First-principles data

tetragonal Ge2 N4 Si1 Sn1 in I-4 | r2SCAN | length of lattice vector a: 5.123 angstrom | length of lattice vector c: 8.524 angstrom | density ρ: 5.167 g/cm^3 | ⟨dNN⟩: 1.939 angstrom
tetragonal As4 Li7 Mn1 in P-42m | PBE | length of lattice vector a: 6.135 angstrom | length of lattice vector c: 6.060 angstrom | density ρ: 2.936 g/cm^3 | ⟨dNN⟩: 2.481 angstrom
Bi2Se3, sheet, +1% biaxial strain in its plane | PET-MAD-S 1.6 (machine-learned potential) (remark: without LO-TO splitting) | highest phonon wavenumber at q = 0 (without LO–TO splitting): 179 cm^-1
orthorhombic N8 Nb5 Ta3 in Imm2, +1.2% uniaxial strain along [001] | PBE | length of lattice vector a: 2.969 angstrom | unit cell dimension b: 22.31 angstrom | length of lattice vector c: 5.219 angstrom | density ρ: 10.76 g/cm^3 | ⟨dNN⟩: 2.209 angstrom | shortest Nb–X distance (X in the first shell): 2.216 angstrom
rhombohedral double perovskite Ba2BiTaO6, +1.5% biaxial strain in the (10-10) plane | PBE0@PBE | computed energy gap: 4.23 eV; vs observed: Ba2BiTaO6 (R-3): band gap = 3.2 eV (film, 40 nm, optical absorption)
InAlO3 in R32 | MACE-MPA-0 (machine-learned potential) | volume per atom: 10.8 Å³ per atom
InBi in P4/nmm | PBE | bulk modulus: 31 GPa
In4Ga3P2As5 in R3m, +2.4% biaxial strain in the (0001) plane | PBE | length of lattice vector a: 4.296 angstrom | length of lattice vector c: 71.44 angstrom | density ρ: 4.822 g/cm^3 | ⟨dNN⟩: 2.555 angstrom | shortest Ga–X distance (X in the first shell): 2.484 angstrom | maximum distance from Ga to its first-shell neighbors: 2.591 angstrom
IrPtCoAl3 in P4mm | LDA | computed energy gap: 0.00 eV
hexagonal Au1 Co2 in P63/mmc, at 6 GPa | LDA | DOS near EF (about ±0.2 eV): 1.571 states/eV per atom | spin polarization near the Fermi level: -78.47 % | largest local spin magnetic moment μ_spin: 1.739 Bohr magnetons
monoclinic Al3 Ni1 Ru3 in Cm | PBE | volume per atom: 13.4 Å³ per atom
trigonal Pt1 S1 Se3 V1 in P3m1 | PBE+D3(BJ) | net magnetization: 0.21 Bohr magnetons per atom
hexagonal Cd1 H2 In1 N1 in P-6m2 | rev-vdW-DF2 | density ρ: 5.098 g/cm^3 | ⟨dNN⟩: 2.220 angstrom | length of lattice vector a: 3.495 angstrom | length of lattice vector c: 7.490 angstrom | average distance from the Cd site to its 6 nearest neighbors: 2.354 angstrom
zinc-blende SiSn | r2SCAN | polycrystalline longitudinal sound velocity: 5.172 km/s | transverse acoustic velocity vT in polycrystalline form: 3.071 km/s | ΘD (elastic): 336.6 K
hexagonal Ag3 As1 Ca3 P2 in P-62m, P-62m order with 44% unlike pairs | PBEsol | computed energy gap: 0.00 eV
monoclinic Ge1 O6 Si2 in C2, +2.4% uniaxial strain along [100], other dimensions held | LDA | total energy per atom referenced to zero strain: 1.674 meV atom⁻¹ | longitudinal stress in uniaxial tension (+) or compression (−): 1.890 GPa
monoclinic Ge1 Pd4 Si3 in Pm | LDA | average distance from the Pd site to its 10 nearest neighbors: 2.650 angstrom
rhombohedral C2 Ta1 W1 in R-3m | MACE-MPA-0 (machine-learned potential) | volume per atom: 10.8 Å³ per atom
bixbyite yttrium(III) oxide, at 12 GPa | HSE06@PBE | computed energy gap: 6.08 eV; vs observed: Y2O3 (cubic, Ia-3) at ambient pressure: band gap = 5.6 eV
orthorhombic Cd2 S3 Sr1 in Cmmm | r2SCAN | DOS near EF (about ±0.2 eV): 0.077 states/eV per atom
trigonal H3 I1 Sr2 in P-3m1, -1% uniaxial strain along [1-100] | LDA | direction-averaged hole mass mh (harmonic mean): 0.263 mₑ | total energy per atom referenced to zero strain: 0.419 meV atom⁻¹ | longitudinal stress in uniaxial tension (+) or compression (−): -0.632 GPa
hexagonal Al1 Hf2 N3 Ti2 in P63/mmc, -2% biaxial strain in the (0001) plane | PET-MAD-S 1.6 (machine-learned potential) | total energy per atom referenced to zero strain: 10.63 meV atom⁻¹ | mean in-plane normal stress in the tension-positive convention: -6.994 GPa
cubic Co1 Fe1 Pt2 in Fm-3m | PW91 (remark: not the ground state) | computed energy gap: 0.00 eV
HfV2Nb2N5 in R3m | LDA | DOS near EF (about ±0.2 eV): 0.609 states/eV per atom
orthorhombic C3 N4 Nb5 V2 in Imm2, +2.4% biaxial strain in the (001) plane | PBE | DOS near EF (about ±0.4 eV): 0.573 states/eV per atom
tetragonal Al1 Bi1 O4 in I-4 | PET-OMAD-S (machine-learned potential) | volume per atom: 19.4 Å³ per atom
orthorhombic Ag1 Au1 S1 in Cmcm | WC (remark: doubtful: the gap is so narrow that the bands may be inverted) | direction-averaged hole mass mh (harmonic mean): 0.080 mₑ
orthorhombic Fe3 O8 Pb1 Se1 in Fdd2 | PBE+U | net magnetization: 0.31 Bohr magnetons per atom
Y2ScInN4 in R3m | PET-MAD-S 1.6 (machine-learned potential) | formation energy per atom: -1.52 eV/atom
Lu4ScGaAl2O12 in R3, +2.4% uniaxial strain along [1-100] | PBEsol | volume per atom: 11.5 Å³ per atom
hexagonal Re1 S2 Se2 Ti1 in P-6m2 | LDA | DOS near EF (about ±0.2 eV): 0.585 states/eV per atom
L10 CuNi, +2% uniaxial strain along [100] | MEAM (force field) | total energy per atom referenced to zero strain: 2.515 meV atom⁻¹ | longitudinal stress in uniaxial tension (+) or compression (−): 3.410 GPa